Calculated properties

La6In2NO (Fm-3m), neutral La vacancy, 40-atom cell by PBEsol => DOS within ~0.4 eV of EF 0.647 states/eV per atom
TeO2 (Fdd2, orthorhombic) by r2SCAN => volume 16.0 Å³ per atom [experimental value: TeO2 (P41212): volume = 14.70 Å³/atom (diffraction)]
U2N2Te(101) slab (I4/mmm, tetragonal), 7.3 Å slab by PBEsol+D3(BJ)-ATM => magnetization M 0.80 μ_B/atom
Sb2CrS6 (C2/m, monoclinic), 2D sheet, 1-layer-thick film by rVV10 => formation enthalpy -0.31 eV/atom